Computed values

- cubic titanium monocarbide: BLYP density of states within about 0.2 eV of the Fermi level 0.150 states/eV per atom, shear modulus (Hill average) 166.0 GPa, Young's modulus (Hill average) 401.1 GPa, elastic constant C11 450.3 GPa, elastic constant C12 118.4 GPa, elastic constant C44 166.0 GPa; vs measured: shear modulus = 182 GPa (isotropic average of measured elastic constants), Young's modulus = 460 GPa (cubic), C11 = 512 GPa (single crystal), C12 = 113 GPa (cubic, single crystal, 298 K), C44 = 178 GPa (halite, single crystal)
- Ga2B3N3P2 (#119), at 6 gigapascals: HSE06 hybrid DFT (remark: doubtful) density of states within about 0.2 eV of the Fermi level 0.179 states/eV per atom
- tantalum diselenide (#166), same cell size and shape as TaS2: HSE06+D3(BJ) density of states within about 0.2 eV of the Fermi level 0.356 states/eV per atom
- rock-salt americium phosphide: MS-B86bl density of states within about 0.2 eV of the Fermi level 1.710 states/eV per atom, mean Fermi velocity 1.482 10⁵ m/s, spin polarisation near the Fermi level 99.97 %, largest spin moment on one atom 6.123 μB
- V2Cr3 (I4/mmm), -2% biaxial strain in the (001) plane: r2SCAN-L density of states within about 0.2 eV of the Fermi level 0.665 states/eV per atom, energy relative to the unstrained cell 15.44 meV/atom, mean in-plane stress, positive in tension -10.27 GPa
- Mn4AlC2As (#187), FM spin arrangement: PBEsol+SOC density of states within about 0.2 eV of the Fermi level 0.673 states/eV per atom, largest spin moment on one atom 1.882 μB, largest orbital moment on one atom, in size 0.006 μB
- Ba2RuPbS6 (#123), at 2 gigapascals: r2SCAN meta-GGA density of states within about 0.2 eV of the Fermi level 0.374 states/eV per atom, largest spin moment on one atom 1.988 μB
- InGa2B2Bi5 (#160), (0001) biaxial strain, ε = +3.6%: rVV10 density of states within about 0.2 eV of the Fermi level 0.222 states/eV per atom
- Pd3Sn4 (#166): HSE06 hybrid DFT density of states within about 0.2 eV of the Fermi level 0.284 states/eV per atom
- CoPt3Ni3 (Imm2), on the lattice of CoAu3Ni3: HSE06 hybrid DFT density of states within about 0.2 eV of the Fermi level 0.328 states/eV per atom, spin polarisation near the Fermi level -26.53 %, largest spin moment on one atom 2.401 μB
- RuRhCo2Al4 (I4/mmm): BLYP density of states within about 0.2 eV of the Fermi level 0.282 states/eV per atom
- Ni5Cu3 (#166): WC density of states within about 0.2 eV of the Fermi level 1.197 states/eV per atom, largest spin moment on one atom 0.362 μB